We ran GGA-PBEsol on fcc calcium (Fm-3m) and found that its longitudinal speed of sound is 4.12 km/s, its transverse speed of sound is 2.18 km/s and its Debye temperature is 206 K. Experimentally, Ca (Fm-3m) has a longitudinal speed of sound of 4.39 km/s, a transverse speed of sound of 2210 m/s (α (Cu type, fcc)) and a Debye temperature of 230 K (compiled low-temperature limit).

When Ca2N (R-3m) is calculated with optB86b-vdW, the elastic constant C33 is 58.9 GPa, the elastic constant C44 is 4.2 GPa and the elastic constant C66 is 38.0 GPa.

When PbVO2(SeO3)F (Pbca) is calculated with GGA-PBE, the lattice constant a is 8.329 Å, the lattice constant b is 13.228 Å and the lattice constant c is 10.024 Å. As measured, PbVO2(SeO3)F (Pbca) has a = 8.147, b = 13.026, c = 9.812 Å (293 K, diffraction, on the paper's own axes).

When orthoferrite TmFeO3 is calculated with r2SCAN+D4 (remark: 4f levels left out), the computed least direct gap is 1.63 eV.

We ran optB86b-vdW on NaCl-type ytterbium monoselenide and found that its isotropic shear modulus is 42.5 GPa, its isotropic Young's modulus is 102 GPa, its isotropic Poisson's ratio is 0.205, its elastic constant C11 is 154 GPa, its elastic constant C12 is 9.8 GPa and its elastic constant C13 is 9.8 GPa.

We ran LDA on skutterudite EuRu4Sb12 and found that its spin moment of Eu is 6.77 μB.

When B2 TmZn is calculated with GGA-PBEsol, the isotropic shear modulus is 36.9 GPa, the isotropic Young's modulus is 94.6 GPa, the isotropic Poisson's ratio is 0.283, the elastic constant C11 is 103 GPa, the elastic constant C12 is 57.6 GPa and the elastic constant C13 is 57.6 GPa. Experimentally, TmZn (Pm-3m) has a shear modulus of 38.1 GPa (single crystal, 300 K, Hill average of measured single-crystal elastic constants), a Young's modulus of 97 GPa (single crystal, 300 K, Hill average of measured single-crystal elastic constants), a Poisson's ratio of 0.27 (single crystal, 300 K, Hill average of measured single-crystal elastic constants), a C11 of 103 GPa (300 K) and a C12 of 55.2 GPa (at 300 K).

We ran CAM-B3LYP on BaPd(IO3)4 (P1) (on the r2SCAN structure) and found that its computed band gap is 7.20 eV. When it is measured, the band gap is 1.97 eV (UV-vis diffuse reflectance).

When AlB2-type MnB2 (P6/mmm) is calculated with r2SCAN+rVV10, the formation energy is -0.35 eV/atom. Experiment gives it a formation enthalpy of -63.4 kJ/mol, or -0.219 eV per atom (at 298 K, by high-temperature solution calorimetry).

When calcium magnesium silicide (Pnma) is calculated with rVV10, the lattice constant a is 7.454 Å, the lattice constant b is 4.424 Å and the lattice constant c is 8.295 Å. Experimentally, CaMgSi (Pnma) has a = 7.476, b = 4.426, c = 8.301 Å (powder XRD, on the paper's own axes).

We ran PBE+D3 on MgTe2O5 (Pbcn) and found that its lattice constant a is 7.309 Å, its lattice constant b is 10.693 Å and its lattice constant c is 5.976 Å. As measured, it has a = 7.239, b = 10.658, c = 5.988 Å (295 K, diffraction, on the paper's own axes).

We ran r2SCAN+U on LiNiPO4 (Pnma) (remark: with HSE06's ε∞) and found that its highest phonon at Γ with LO-TO splitting is 1179 cm⁻¹.

When rock-salt BaS (Fm-3m) is calculated with HSE06, the elastic constant C33 is 96.5 GPa, the elastic constant C44 is 19.7 GPa and the elastic constant C66 is 19.7 GPa.

We ran LC-ωPBE on PbVO3Cl (Pnma) (on the r2SCAN+rVV10 structure) and found that its computed least direct gap is 8.45 eV. Measurements on it find a band gap of 2.25 eV (powder, diffuse reflectance).

We ran PBE+D3 on triclinic copper(II) tungstate and found that its bulk modulus is 102 GPa. Measurements on CuWO4 (P-1) find a bulk modulus of 139 GPa.

When K4Ge(P2S6)2 (C2/c) (on the r2SCAN+rVV10 structure) is calculated with G0W0@PBE, the computed band gap is 3.75 eV. In the lab, K4Ge(P2S6)2 (monoclinic) shows a band gap of 3.0 eV (single crystal).

When KEuSiS4 (P21) is calculated with RPBE, the volume is 28.7 Å³/atom. In experiments on it, the volume is 24.64 Å³/atom (170 K, diffraction).

We ran optB86b-vdW on rhombohedral silver tantalate (R3c) and found that its formation energy is -2.14 eV/atom.

We ran HSE06 with spin-orbit coupling on calcium ferrite-type strontium indate (on the r2SCAN structure) and found that its computed band gap is 3.46 eV. When it is measured, the band gap is 3.67 eV (orthorhombic, powder, diffuse reflectance).

We ran vdW-DF-cx on C15 ZrZn2 (Fd-3m) and found that its longitudinal speed of sound is 5.16 km/s, its transverse speed of sound is 2.91 km/s and its Debye temperature is 381 K. In experiments on it, the Debye temperature is 327 K (cubic Laves phase, MgCu2 type, polycrystal, calorimetric, at 0 K, zero field).

We ran rev-vdW-DF2 on B2 NiAl (Pm-3m) and found that its lattice constant a is 2.879 Å. Experimentally, it has a = 2.88 Å (B2, kappa-iii precipitate in cast nickel-aluminium bronze).

When samarium chromite (Pnma) is calculated with rVV10, the longitudinal speed of sound is 6.51 km/s, the transverse speed of sound is 3.52 km/s and the Debye temperature is 514 K.

When RbSc(SeO3)2 (P63mc) (on the r2SCAN structure) is calculated with GLLB-SC, the computed least direct gap is 7.30 eV. In experiments on RbSc(SeO3)2 (P63mc), the optical gap is 4.9 eV (298 K, UV-vis diffuse reflectance).

When D022 VNi3 (I4/mmm) is calculated with PBE+D3, the lattice constant a is 3.488 Å and the lattice constant c is 7.125 Å. In experiments on it, a = 3.542, c = 7.173 Å (D022).

When CsSmGeSe4 (P212121) is calculated with GGA-PBE, the formation energy is -1.17 eV/atom.

We ran r2SCAN0 on copper(II) metaarsenite (P42/mbc) and found that its magnetic moment is 0.14 μB/atom. Experiment gives it a saturation moment per atom of 0.15 μB (tetragonal trippkeite (schafarzikite type), 1.85 K, SQUID magnetization).

We ran r2SCANh on potassium dimolybdate (P-1) and found that its electronic permittivity is 3.04.

We ran B3LYP on cesium silver bismuth chloride double perovskite (Fm-3m) and found that its volume is 34.1 Å³/atom. Experimentally, it has a volume of 31.43 Å³/atom (293 K, diffraction).

We ran HSE06 on PrScO3 (Pnma) (on the r2SCAN structure) (remark: 4f levels left out) and found that its computed band gap is 6.04 eV. In experiments on it, the band gap is 4.74 eV.

When BiMn2O5 (Pbam) is calculated with LAK, the formation energy is -1.90 eV/atom.

We ran r2SCAN+D3 on KYbSiS4 (P21) and found that its spin moment of Yb is 0.72 μB.

When KCu3S2 (C2/m) (on the r2SCAN structure) is calculated with HISS, the computed band gap is 1.99 eV. Experiment gives KCu3S2 (C2/m) a band gap of 1.46 eV (powder, UV-vis absorption).